DFT results

PET-OMAD-S (machine-learned potential) run on tetragonal YSc2InN4 (yttrium scandium indium nitride) in I-4m2 finished: polycrystalline shear modulus in the Voigt-Reuss-Hill approximation = 117.8 GPa, Young's modulus (Voigt–Reuss–Hill average) = 290.0 GPa, elastic modulus C11 = 325.7 GPa, elastic modulus C12 = 101.0 GPa, elastic modulus C13 = 109.1 GPa, elastic modulus C33 = 330.4 GPa
PET-OMAD-S+D3(BJ) (machine-learned potential) run on cubic Li4ZnCd3P4 (lithium zinc cadmium phosphide) in P-43m finished: polycrystalline shear modulus in the Voigt-Reuss-Hill approximation = 43.09 GPa, Young's modulus (Voigt–Reuss–Hill average) = 107.5 GPa, highest Gamma-point phonon wavenumber of the calculated cell = 376.1 cm-1, mixing enthalpy with respect to F-43m LiZnP and F-43m LiCdP = 5.521 meV per atom, ν_VRH = 0.248, polycrystalline longitudinal sound velocity = 5.300 km/s
PET-OMat-S (machine-learned potential) run on tetragonal RhNiAl2 intermetallic in P4/mmm finished: polycrystalline shear modulus in the Voigt-Reuss-Hill approximation = 73.53 GPa, Young's modulus (Voigt–Reuss–Hill average) = 193.1 GPa, elastic modulus C11 = 240.1 GPa, elastic modulus C12 = 125.3 GPa, elastic modulus C13 = 152.9 GPa, elastic modulus C33 = 208.6 GPa
MACE-MPA-0+D3(BJ) (machine-learned potential) run on orthorhombic In4GaAs5 (indium gallium arsenide) in Imm2 finished: polycrystalline shear modulus in the Voigt-Reuss-Hill approximation = 21.98 GPa, Young's modulus (Voigt–Reuss–Hill average) = 58.66 GPa, highest Gamma-point phonon wavenumber of the calculated cell = 245.0 cm-1, ν_VRH = 0.334, empirical Vickers hardness estimate = 3.320 GPa, polycrystalline longitudinal sound velocity = 4.026 km/s
SevenNet-0 (machine-learned potential) run on rhombohedral MgCdZn3O5 (magnesium cadmium zinc oxide) in R3m finished: polycrystalline shear modulus in the Voigt-Reuss-Hill approximation = 32.36 GPa, Young's modulus (Voigt–Reuss–Hill average) = 88.83 GPa, elastic modulus C11 = 169.9 GPa, elastic modulus C12 = 87.51 GPa, elastic modulus C13 = 81.57 GPa, elastic modulus C33 = 208.3 GPa
PET-MAD-S 1.6+D3(BJ) (machine-learned potential) run on monoclinic YSc4AlN6 (yttrium scandium aluminum nitride) in Pm finished: polycrystalline shear modulus in the Voigt-Reuss-Hill approximation = 141.7 GPa, Young's modulus (Voigt–Reuss–Hill average) = 336.6 GPa, highest Gamma-point phonon wavenumber of the calculated cell = 708.2 cm-1, mixing enthalpy with respect to P2/m YSc5N6 and P2/m YAl5N6 = 52.44 meV per atom, ν_VRH = 0.188, polycrystalline longitudinal sound velocity = 8.913 km/s
PET-OMat-S (machine-learned potential) run on trigonal NbVC (niobium vanadium carbide) in P3m1 finished: polycrystalline shear modulus in the Voigt-Reuss-Hill approximation = 75.39 GPa, Young's modulus (Voigt–Reuss–Hill average) = 201.7 GPa, elastic modulus C11 = 375.8 GPa, elastic modulus C12 = 122.6 GPa, elastic modulus C13 = 127.2 GPa, elastic modulus C33 = 358.8 GPa
GGA-PBE run on antifluorite dimagnesium silicide finished: polycrystalline shear modulus in the Voigt-Reuss-Hill approximation = 45.92 GPa, Young's modulus (Voigt–Reuss–Hill average) = 107.7 GPa, elastic modulus C11 = 117.1 GPa, elastic modulus C12 = 23.63 GPa, elastic modulus C44 = 45.40 GPa, ν_VRH = 0.172 [measured: shear modulus 47.6 GPa (Voigt average from measured stiffnesses), Young's modulus 120 GPa (antifluorite), C11 121 GPa, C12 22 GPa (300 K), C44 46 GPa, Poisson's ratio 0.18]